Simulation summary

compound & space group & method & mean atomic volume [Å³ per atom] & measured \\
\hline
LaAuGa$_{3}$ & I4mm, #107 & mBEEF & 20 & - \\
WO3 & Pm-3m & PET-OMAD-S (machine-learned potential) & 14 & WO3 (P21/c): volume 13.22 Å³/atom (diffraction) \\